r2SCAN+rVV10 run on ordered Sr₂Zn₀.₅Cd₀.₅Bi₂ (space group Cm), ε_biax = +2.4% in the (001) plane finished: volume per atom = 35 Å³ per atom
MACE-MPA-0 (machine-learned potential) run on NaGaSnO₄ (space group I-4) finished: volume per atom = 17 Å³ per atom
r2SCAN+rVV10 run on Mg₃Zn₃S₂Te₄ (space group P1) finished: volume per atom = 27 Å³ per atom
DFT-PBEsol run on ordered Ge₂.₅Si₀.₅N₄ (space group F-43m), ε_biax = -1.5% in the (111) plane finished: volume per atom = 9 Å³ per atom
r2SCAN+rVV10 run on Pt₂NiAl (space group P4/mmm) finished: volume per atom = 13 Å³ per atom
MACE-MPA-0 (machine-learned potential) run on SrSc2O4 (space group Pnma) finished: volume per atom = 13 Å³ per atom
r2SCAN+D3(BJ)-ATM run on Ba₂ScAgO₄ (space group P4/mmm) finished: volume per atom = 18 Å³ per atom
GAM run on α-quartz SiO2 (space group P3221) finished: volume per atom = 13 Å³ per atom; vs measured: volume 12.58 Å³/atom (298 K, diffraction)
DFT (LDA) run on cuprite Cu₂O finished: volume per atom = 12 Å³ per atom; vs measured: volume 12.97 Å³/atom (diffraction)
hybrid DFT (HSE06) run on V₂Fe (space group P-3m1) finished: volume per atom = 12 Å³ per atom
DFT-PBEsol run on Cu₂CdGeS₃Se (space group Cm) finished: volume per atom = 20 Å³ per atom
vdW-DF3-opt1 run on ordered Y₃Sn₀.₅Si₀.₅C (space group Fm-3m) finished: volume per atom = 22 Å³ per atom